DFT results

LiHNb2O6 (R3) (at 1.5 GPa) was studied in mBJ, where its theoretical lowest direct bandgap equals 3.957 eV.
Within SevenNet-l3i5 (machine-learned potential), GeGaSbS4 (I-4m2) is found to have an E_form of -0.21 eV atom⁻¹.
Within PET-OMat-S (machine-learned potential), NiPt2Co6Fe5 (P4mm) is found to have a volume of 12.0 Å³/atom.
cubic diamond (carbon) (-2% biaxial strain in the (001) plane) was studied in CHGNet 0.3.0 (machine-learned potential) (remark: without LO-TO splitting), where its highest-frequency Γ mode without LO–TO splitting equals 1095 cm^-1. Experiment gives unstrained C (diamond, Fd-3m) a highest zone-centre phonon of 1332 cm⁻¹ (single crystal, Raman).
Ni3GeSi2 (P21/m) (+1% biaxial strain in the (001) plane) was studied in PET-OMat-S (machine-learned potential), where its total energy per atom referenced to zero strain equals 1.839 meV/atom and its mean biaxial stress (tension positive) equals 2.396 GPa.
Within GGA-PBE, a 2D sheet of SnZr3S8 is found to have an E_form of -1.22 eV atom⁻¹.
Within PBE0@PBE, TlPO3 (thallium metaphosphate) (P-421c) (+1% uniaxial strain along [001]) is found to have a theoretical lowest direct bandgap of 5.277 eV.
TiMg2GeO6 (R3) (at 5 GPa) was studied in r²SCAN, where its electron effective mass m* equals 1.65 m0.
Within MACE-MPA-0 (machine-learned potential), zinc-blende mercuric selenide (+2.4% biaxial strain in the (111) plane, other dimensions held) (remark: without LO-TO splitting) is found to have a highest-frequency Γ mode without LO–TO splitting of 98 cm^-1. In the lab, unstrained HgSe (F-43m) shows a highest zone-centre phonon of 132 cm⁻¹ (far-infrared reflectivity).
Within r²SCAN, Nb3MoN4 (Pm-3m) (remark: doubtful) is found to have a near-Fermi-level density of states (DOS, window half-width ≈ 0.2 eV) of 0.518 states/eV per atom.
Within LDA, a 2D sheet of ordered GeS0.25Se0.25Te0.5 (+1% biaxial strain in its plane) is found to have a hole effective mass m_h* harmonically averaged over directions of 0.119 m0, a total energy per atom referenced to zero strain of 1.773 meV/atom and an avg. in-plane σ_2D (tension > 0) of 1.486 N/m.
AlPO4 (aluminium phosphate) (P63mc) (-2.4% biaxial strain in the (0001) plane) was studied in HSE06@PBE, where its theoretical lowest direct bandgap equals 7.009 eV.
GaCd3N (Pm-3m) was studied in RPBE, where its near-Fermi-level density of states (DOS, window half-width ≈ 0.2 eV) equals 0.623 states/eV per atom, its G_H equals 13.50 GPa, its E_VRH equals 37.49 GPa, its elastic constant C11 equals 71.41 GPa, its elastic constant C12 equals 48.77 GPa and its elastic constant C44 equals 15.18 GPa.
A 2D sheet of SnTiHf2S8 (+1% uniaxial strain in its plane, at right angles to a shortest lattice vector) was studied in GGA-PBEsol, where its total energy per atom referenced to zero strain equals 0.711 meV/atom and its in-plane uniaxial stress (+ tensile, − compressive) equals 0.686 N/m.
ordered MnZr0.5Ti0.5O3 (R3) (+1.2% biaxial strain in the (0001) plane) was studied in HSE (remark: not the ground state), where its maximum local spin moment equals 4.559 μB.
Within MACE-MPA-0 (machine-learned potential), ordered W0.5Mo0.5N (Pmm2) (-3.6% uniaxial strain along [001], other dimensions held) is found to have a total energy per atom referenced to zero strain of 30.70 meV/atom and a uniaxial stress (tension positive) of -29.64 GPa.
Within GFN1-xTB (tight binding), InB3N3P (Pmm2) (remark: doubtful: it relaxed to a cell whose proportions differ from the given one's by over 8%) is found to have a lowest q = 0 optical phonon frequency ν_opt (minus sign if imaginary) of -273.1 cm^-1.
HfSiO4 (hafnium orthosilicate) (I41md) was studied in MACE-MPA-0 (machine-learned potential), where its volume equals 10.3 Å³/atom. Experimentally, HfSiO4 (I41/amd) has a volume of 10.73 Å³/atom (diffraction).
ordered Sn0.5Ge0.5O2 (P-421m) was studied in GGA-PBE (remark: without LO-TO splitting), where its highest-frequency Γ mode without LO–TO splitting equals 752 cm^-1.
Within MACE-MPA-0 (machine-learned potential), ordered Li3OCl0.5Br0.5 (P4/mmm) (+3.6% uniaxial strain along [001]) is found to have a total energy per atom referenced to zero strain of 3.466 meV/atom and a uniaxial stress (tension positive) of 2.376 GPa.
Within PET-OMat-S (machine-learned potential), grattarolaite (Fe3PO7) (R3m) (-2.4% biaxial strain in the (0001) plane) (remark: not the ground state) is found to have a total energy per atom referenced to zero strain of 7.330 meV/atom and a mean biaxial stress (tension positive) of -4.006 GPa.
RbSbF6 (rubidium hexafluoroantimonate) (R-3) (-1.2% biaxial strain in the (10-10) plane) was studied in PBE0@PBE, where its theoretical lowest direct bandgap equals 8.302 eV.
cubic perovskite lead metastannate was studied in GGA-PBE, where its bulk modulus B_0 equals 133 GPa.
ordered Cd0.5Zn0.5Se0.5Te0.5 (Pmm2) (+1% biaxial strain in the (001) plane) was studied in PET-MAD-S 1.6 (machine-learned potential), where its volume equals 28.8 Å³/atom.